According to DFT-PBE, monoclinic SnMgHgSe2S2 (C2) has an effective mass of electrons of 0.19 m_0.

According to DFT-PBE, rhombohedral ordered Mg1.5Zn0.5SiO4 (R-3m) ((0001) biaxial strain, ε = +0.8%) has an effective mass of electrons of 0.35 m_0.

According to GLLB-SC, tetragonal GeSi2 (I-4m2) (-1% uniaxial strain parallel to [001]) has an effective mass of electrons of 0.28 m_0.

At the DFT-PBE level, NaBiO2 (C2/c) (+1.5% uniaxial strain along [001]) shows an effective mass of electrons of 0.44 m_0.

According to WC, AlF3 (Pm-3m) (-1% biaxial strain in the (001) plane) has an effective mass of electrons of 0.64 m_0.

According to RPBE, tetragonal ordered Rb0.6Na0.4Br (I4/mmm) has an effective mass of electrons of 0.42 m_0.

At the DFT-r2SCAN level, cubic ZnTlY3P4 (P-43m) shows an effective mass of electrons of 0.64 m_0.

According to optB88-vdW, h-BN (P63/mmc) (+3% uniaxial strain along [0001]) has an effective mass of electrons of 0.54 m_0.

According to DFT-PBE, monoclinic SnSi5Ge6 (C2) ((010) biaxial strain, ε = +1%) (remark: doubtful) has an effective mass of electrons of 0.14 m_0.

According to PBE+D4, rhombohedral ZnSe (zinc selenide) (R3m) ((0001) biaxial strain, ε = +1%) has an effective mass of electrons of 0.10 m_0. In the lab, unstrained ZnSe (F-43m) shows an electron mass of 0.13 m_e.

According to DFT-PBE, rhombohedral SnZrMg2S6 (R3) has an effective mass of electrons of 0.38 m_0.

At the DFT-PBEsol level, rhombohedral Fe2BiAlO6 (R3) (-1.5% uniaxial strain parallel to [0001]) shows an effective mass of electrons of 1.62 m_0.

At the GLLB-SC level, trigonal ordered W0.75Mo0.25Se1.5Te0.5 (P3m1) ((0001) biaxial strain, ε = -1.5%) shows an effective mass of electrons of 0.49 m_0.

According to rev-vdW-DF2, GeBiSbS4 (R3m) (+1% biaxial strain in the (0001) plane) (remark: doubtful: the gap is so narrow that the bands may be inverted) has an effective mass of electrons of 2.34 m_0.

At the vdW-DF-C09 level, orthorhombic ordered Hf0.5Ti0.5O2 (Pmn21) (under 2 GPa) (remark: doubtful) shows an effective mass of electrons of 1.53 m_0.

According to DFT-PBEsol, GaB4P5 (Cm) (+2.4% biaxial strain in the (001) plane, other dimensions held) has an effective mass of electrons of 0.31 m_0.

At the rev-vdW-DF2 level, PdBrCl (Cc) (-2% uniaxial strain along [100]) shows an effective mass of electrons of 0.64 m_0.

At the DFT-PBEsol level, orthorhombic Ba2SiO4 (Pnma) shows an effective mass of electrons of 0.56 m_0.

According to PBE+D3(BJ), trigonal ZnB2I8 (P-3m1) has an effective mass of electrons of 0.60 m_0.

At the DFT-PBEsol level, monoclinic Al3GaIn2N6 (Cm) ((001) biaxial strain, ε = +0.75%) shows an effective mass of electrons of 0.20 m_0.

According to PBEsol+D3(BJ), Al2SeS (Cm) has an effective mass of electrons of 0.42 m_0.

According to BLYP, a 2D slab of ordered AlTe0.25Se0.25S0.5 (remark: doubtful) has an effective mass of electrons of 0.43 m_0.

According to vdW-DF2, rhombohedral ordered Sn0.75Si0.25O2 (R-3) ((0001) biaxial strain, ε = +1.6%) has an effective mass of electrons of 0.15 m_0.

According to DFT (LDA), a 2D slab of InSbSe3 has an effective mass of electrons of 0.14 m_0.

At the DFT-PBEsol level, hexagonal Ge3Hf3N8 (P-6) shows an effective mass of electrons of 0.32 m_0.

At the GFN1-xTB (tight binding) level, tetragonal ZrSi4GeN8 (I-4) shows an effective mass of electrons of 4.13 m_0.

According to DFT-PBE, rhombohedral Mg2PCl (R3m) (remark: doubtful: the gap is so narrow that the bands may be inverted) has an effective mass of electrons of 0.19 m_0.

According to DFT-r2SCAN, rhombohedral ordered Ga0.8In0.2N (R-3m) has an effective mass of electrons of 0.24 m_0.

At the DFT-PBE level, rhombohedral ordered Mg0.5Cd0.5Te (R3m) shows an effective mass of electrons of 0.12 m_0.

According to DFT-r2SCAN, monoclinic ordered Ga0.75Al0.25P (Cm) ((010) biaxial strain, ε = +2%) (remark: doubtful) has an effective mass of electrons of 0.35 m_0.

At the DFT-PBEsol level, trigonal ordered W0.25Mo0.75S0.75Se1.25 (P3m1) ((0001) biaxial strain, ε = -3.6%) (remark: doubtful: the gap is so narrow that the bands may be inverted) shows an effective mass of electrons of 0.51 m_0.

At the DFT-PBEsol level, Cd3ZnS3Se (R3m) shows an effective mass of electrons of 0.11 m_0.